Calculated properties

[WC] InNaSTe in Cc, No. 9 (remark: doubtful: it includes the strain energy of another functional's geometry): formation energy = -0.70 eV/atom
[DFT-r2SCAN] MnNi2Pt9 in P-3m1 (remark: doubtful): formation energy = -0.23 eV/atom
[DFT-r2SCAN] Ag2GaBSe4 in I-4: formation energy = -0.33 eV/atom
[SOGGA] LuYCsF7 in Amm2, No. 38: formation energy = -3.83 eV/atom
[PET-OMAD-S (machine-learned potential)] CuMoHf2 in Fm-3m, No. 225: formation energy = -0.11 eV/atom
[MACE-MPA-0 (machine-learned potential)] In4Rh3 in R-3m, No. 166: formation energy = -0.41 eV/atom
[DFT-PBEsol] Ti8ZnCd in Cmmm (remark: doubtful: it relaxed to a cell whose proportions differ from the given one's by over 8%): formation energy = -0.04 eV/atom
[DFT-HSE06] LaZn4 in I4/mmm: formation energy = -0.30 eV/atom [measured: LaZn4 (Cmcm): formation enthalpy = -162 kJ/mol, or -0.336 eV per atom (give or take 0.031, at 298 K, by solution calorimetry in tin)]
[PET-OMat-S (machine-learned potential)] Pb2Si5C in Cmm2: formation energy = 0.52 eV/atom
[DFT-PBEsol] RhAsTe in Pmn21, No. 31: formation energy = -0.50 eV/atom
[rMS-RPBEl] TaTiW2 in Fm-3m: formation energy = -0.01 eV/atom
[DFT-r2SCAN] Ca2RbKAsSb in P4mm, No. 99: formation energy = -1.01 eV/atom